Computed values

Within r²SCAN, MgAuGa in Pnma, no. 62 is found to have a bulk modulus of 88 GPa.
Li₂Si₂O₅ in Ccc2, no. 37 was studied in r²SCAN, where its bulk modulus equals 83 GPa.
Within r2SCAN+U, SrCrF₄ in I4/mcm, no. 140 is found to have a bulk modulus of 72 GPa.
CoMn5S4 in Pm was studied in r²SCAN, where its bulk modulus equals 76 GPa.
MgRu₂Ir₃ in P6̄m2, no. 187 was studied in r²SCAN, where its bulk modulus equals 274 GPa.
ThMnB₄ in Pbam, no. 55 was studied in r²SCAN, where its bulk modulus equals 176 GPa.
Mg15CoO16 in R-3m was studied in r2SCAN+U, where its bulk modulus equals 168 GPa.
Within r2SCAN+U, Mg₃VO₄ in I4/mmm, no. 139 is found to have a bulk modulus of 172 GPa.
LaY₃O₆ in Ia3̄, no. 206 was studied in r²SCAN, where its bulk modulus equals 143 GPa.
B35 CoSn was studied in r²SCAN, where its bulk modulus equals 111 GPa.
Within r2SCAN+rVV10, Zn₃GeAs₂Se₂ in P4̄m2, no. 115 is found to have a bulk modulus of 70 GPa.
CrF₂ in Pbca, no. 61 was studied in r2SCAN+U, where its bulk modulus equals 57 GPa.
Within r²SCAN, Ru₃OsGa₄Al₄ in P3₂12, no. 153 is found to have a bulk modulus of 190 GPa.
CuPSe in Pnma was studied in r²SCAN, where its bulk modulus equals 77 GPa.
AgGaSiS₄ in I4̄, no. 82 was studied in r²SCAN, where its bulk modulus equals 44 GPa.
Within r²SCAN, Ba2La2Nd2Mg3HfTa2O18 in P21/c is found to have a bulk modulus of 148 GPa.
Zr₃MoC₄ in R3̄m, no. 166 was studied in r²SCAN, where its bulk modulus equals 258 GPa.
Within r²SCAN, Zr₆AuIn in F4₁32, no. 210 is found to have a bulk modulus of 112 GPa.
YTe₂ in P4/nmm, no. 129 was studied in r²SCAN, where its bulk modulus equals 62 GPa.
Within r²SCAN, Cu₂WO₄ in R3̄, no. 148 is found to have a bulk modulus of 60 GPa.
CoBeB in P-62m was studied in r²SCAN, where its bulk modulus equals 237 GPa.
alpha-HgS was studied in r²SCAN, where its bulk modulus equals 17 GPa. As measured, it has a bulk modulus of 19.4 GPa (cinnabar, powder, compressibility data).
ReTcB₄ in Pmmn, no. 59 was studied in r²SCAN, where its bulk modulus equals 338 GPa.
Within r2SCAN+U, Ta₂V₄O₉ in P1̄, no. 2 is found to have a bulk modulus of 164 GPa.